Calculated properties

## PtTe in Fm-3m
r2SCAN results
calculated electronic band gap: 0.00 eV
experimental value: PtTe (R-3m): band gap 0 eV (a metal, no gap)

## ordered GaSe0.25S0.75 in Pm
HSE06@PBE results
calculated electronic band gap: 2.55 eV

## HfTiSi2O8 in Pmmm, -3% biaxial strain in the (010) plane
PBEsol results
calculated electronic band gap: 1.42 eV

## SeZn
LDA results
calculated electronic band gap: 1.04 eV
experimental value: band gap 2.82 eV

## Ge3S5Te, 2D form, with the lattice vectors of Hf3S5Te
PBE results
calculated electronic band gap: 0.00 eV

## Bi2InSbSe6 in R3m
rVV10 results
calculated electronic band gap: 0.32 eV

## KMgSb in P4/nmm, -3% biaxial strain in the (001) plane
HSE06@PBE results
calculated electronic band gap: 2.13 eV

## α-HgS, (0001) in-plane biaxial strain of -2%
GW (G0W0@PBE) results
calculated electronic band gap: 1.75 eV
experimental value: unstrained HgS (cinnabar (alpha), P3121): band gap 2.1 eV (direct)

## S2Sn in I-42d
LDA results
calculated electronic band gap: 1.64 eV
experimental value: S2Sn (P-3m1): band gap 2.17 eV

## NiPSe3 in R3
TASK results
calculated electronic band gap: 1.31 eV
experimental value: NiPSe3 (C2/m): optical gap 1.2 eV

## ordered In0.5Al1.5O3 in R3
GW (G0W0@PBE) results
calculated electronic band gap: 5.88 eV

## Hf3S5Te, 2D form
r2SCAN results
calculated electronic band gap: 1.24 eV

## I2OSr2 in Cmmm
HSE06 results
calculated electronic band gap: 3.46 eV

## GaTe in R3m
PBE+D3(BJ) results
remark: doubtful: the gap is so narrow that the bands may be crossed or inverted
calculated electronic band gap: 0.09 eV
experimental value: GaTe (layered, C2/m): band gap 1.8 eV (0 K)

## ordered Hf0.5Ti0.5O2 in I41/a
revPBE results
calculated electronic band gap: 3.33 eV
experimental value: Hf0.5Ti0.5O2 (orthorhombic, Pbcn): optical gap 3.42 eV (film, as deposited, indirect allowed transition, XPS Hf:Ti 0.48:0.52, optical absorption)

## In2Ni3 in R-3m, applied [11-20]–[1-100] shear of +1.2%
PBE results
calculated electronic band gap: 0.00 eV

## AlBGa4Sb6 in Cm
WC results
calculated electronic band gap: 0.00 eV

## O8SSi3 in C2
HSE06@PBE results
calculated electronic band gap: 5.95 eV

## Cl2KPPb2 in P-6m2, at 6 GPa
PW91 results
calculated electronic band gap: 0.00 eV

## CN2Zr3 in P-3m1, +2.25% uniaxial strain parallel to [1-100]
PBEsol results
calculated electronic band gap: 0.00 eV

## HfNb2O8Zr in P-4m2, (001) in-plane biaxial strain of -1.5%
PBEsol results
calculated electronic band gap: 0.00 eV

## C2SiTa in R3m
PW91 results
calculated electronic band gap: 0.00 eV

## AlGaO3 in R3m, (11-20) in-plane biaxial strain of +1.6%
WC results
calculated electronic band gap: 2.83 eV
experimental value: AlGaO3 (alloy, R-3c): band gap 6.45 eV (film, XPS energy-loss onset)

## CSi in P63/mmc
HSE06@PBE results
calculated electronic band gap: 1.37 eV
experimental value: CSi (4H, P63mc): band gap 3.26 eV (300 K)

## HfLi2MoO6 in C2, (010) in-plane biaxial strain of -1.6%
r2SCAN results
calculated electronic band gap: 2.86 eV

## HfMoS5 in Pm, at 2.5 GPa
HSE06 results
calculated electronic band gap: 0.00 eV

## BGa3P3Sb in Pmm2
PBE results
calculated electronic band gap: 0.00 eV

## Ba2O9SrTi3 in P4mm
HSE06 results
calculated electronic band gap: 3.23 eV

## gamma-F2Sn, (001) in-plane biaxial strain of +2%
PBEsol results
calculated electronic band gap: 3.08 eV

## ordered Sn0.5Si0.5O2 in P21, +1.5% uniaxial strain parallel to [001]
HSE06@PBE results
calculated electronic band gap: 4.94 eV

## Pb4SSe2Te in R3m, +1% biaxial strain in the (0001) plane, other dimensions held
PBE results
calculated electronic band gap: 0.59 eV

## BN2Sc in Aem2, with the lattice vectors of AlBN2
rev-vdW-DF2 results
calculated electronic band gap: 0.89 eV